First-principles data

- cubic perovskite SrFeO3 [Pm-3m]: r2SCAN+U largest site-resolved magnetic moment 3.50 μ_B, absolute value of the spin polarization at EF 97 % [experimental value: ordered moment 2.96 μB (for Fe, at 2 K, by neutron diffraction, on a single crystal)]
- tetragonal Mg2MnN2 [I4/mmm, No. 139]: DFT-r2SCAN largest site-resolved magnetic moment 3.22 μ_B, net magnetization 0.00 T, absolute value of the spin polarization at EF 0.0 %, energy of the lowest non-ferromagnetic order relative to the ferromagnetic state -91 meV per magnetic atom
- monoclinic FeV2O6 [C2/m, No. 12]: r2SCAN+U (remark: the magnetic order is undecided) largest site-resolved magnetic moment 3.37 μ_B, net magnetization 0.00 T, energy of the lowest non-ferromagnetic order relative to the ferromagnetic state -0.4 meV per magnetic atom
- monoclinic Rb7Ba2Ni [C2/m, No. 12]: DFT-r2SCAN largest site-resolved magnetic moment 0.37 μ_B, net magnetization 0.01 T, absolute value of the spin polarization at EF 2 %, energy of the lowest non-ferromagnetic order relative to the ferromagnetic state 4 meV per magnetic atom
- Na3Mn2NiP3 [Cmme]: DFT-r2SCAN largest site-resolved magnetic moment 3.46 μ_B, net magnetization 0.00 T, absolute value of the spin polarization at EF 0.0 %, energy of the lowest non-ferromagnetic order relative to the ferromagnetic state -270 meV per magnetic atom
- tetragonal PaPS [P4/nmm, No. 129]: r2SCAN+rVV10 (remark: the magnetic order is undecided) largest site-resolved magnetic moment 0.50 μ_B, net magnetization 0.13 T, absolute value of the spin polarization at EF 52 %, energy of the lowest non-ferromagnetic order relative to the ferromagnetic state 4 meV per magnetic atom
- rhombohedral chromium sesquiselenide: DFT-PBE largest site-resolved magnetic moment 2.64 μ_B, net magnetization 0.00 T, absolute value of the spin polarization at EF 43 %, energy of the lowest non-ferromagnetic order relative to the ferromagnetic state -17 meV per magnetic atom [experimental value: ordered moment 2.6 μB (for Cr, 6.5 K, quoted from the magnetic structure study of Adachi et al.)]
- rhombohedral CoIr4Al5 [R-3m, No. 166]: DFT-r2SCAN largest site-resolved magnetic moment 1.21 μ_B, net magnetization 0.00 T, absolute value of the spin polarization at EF 0.0 %, energy of the lowest non-ferromagnetic order relative to the ferromagnetic state -74 meV per magnetic atom